Calculated properties

| Compound | Space group | System | Functional | Remark | Formation energy [eV per atom] | measured |
|---|---|---|---|---|---|---|
| NiAs-type AlP | P63/mmc | - | DFT-LDA | - | -0.4 | AlP (F-43m): formation enthalpy = -166.5 kJ/mol (single crystal, 298 K) |
| V2Ru3Ge2 | R3m | - | TM | doubtful: it includes the strain energy of another functional's geometry | -0.4 | - |
| ordered Zr0.5Ti0.5TaV2Ge2 | Pmm2 | 1/1 SL | r2SCAN-L | doubtful: it includes the strain energy of another functional's geometry | -0.5 | - |
| Co3Cu | Imm2 | - | MACE-MPA-0 (machine-learned potential) | - | 0.1 | - |
| B19 WIr | - | - | GGA-PBEsol | - | -0.3 | - |
| scheelite-type SrMoO4 | - | - | GGA-PBEsol | - | -2.6 | formation enthalpy = -1549 kJ/mol, or -2.676 eV/atom (298 K, Kubaschewski's thermochemical tables) |
| AgGaSeS | Pmm2 | 1/1 SL | optPBE-vdW | - | -0.5 | - |
| ordered RhAl0.5Ga0.5 | P-3m1 | 3/3 SL | GGA-PBEsol | - | -0.9 | - |
| delafossite CuAlO2 | R-3m | - | BLYP | - | -2.2 | - |
| Nb4FeCu | P4/mbm | 2/2 SL | r²SCAN | - | 0.1 | - |
| Ta4W2TiAl | P4/mmm | 2/2 SL | r2SCAN+SOC | - | -0.1 | - |
| Mo2RhCo | P4/mmm | - | SevenNet-l3i5 (machine-learned potential) | - | 0.0 | - |
| Ag4SbBi | F-43m | - | GGA-PBEsol | - | 0.1 | - |
| TiVB2 | Amm2 | 1/1 SL | r²SCAN | - | -0.9 | - |
| K2InCuCl6 | Fm-3m | - | GGA-PBEsol | - | -1.4 | - |
| Fe3Ge | Pm-3n | - | HSE | - | -0.1 | - |
| ordered NbCoSi0.5Ge0.5 | Pmc2_1 | 4/4 SL | GGA-PBEsol | - | -0.7 | - |
| ordered Ta0.5Nb0.5Al3 | P4/nmm | 2/2 SL | HSE | - | -0.5 | - |
| Hf3GeN | Cmcm | - | MS0 | doubtful: it includes the strain energy of another functional's geometry | -1.2 | - |
| Au6CuPdIn2 | P3m1 | 2/2 SL | GGA-PBEsol | - | 0.0 | - |
| γ′-Cu3Al | - | - | OFR2 | doubtful: it includes the strain energy of another functional's geometry | -0.2 | Cu3Al (phase not stated): formation enthalpy = -16.8 kcal/mol (298 K) |
| Ba4Cu3Ag3 | P2/m | 1 + 1 superlattice | GGA-PBEsol | - | 0.0 | - |
| BaZnBiH | P3m1 | - | RPA@r2SCAN | - | -0.7 | - |
| Ni4BC | P-3m1 | 2/2 SL | SevenNet-0 (machine-learned potential) | - | 0.2 | - |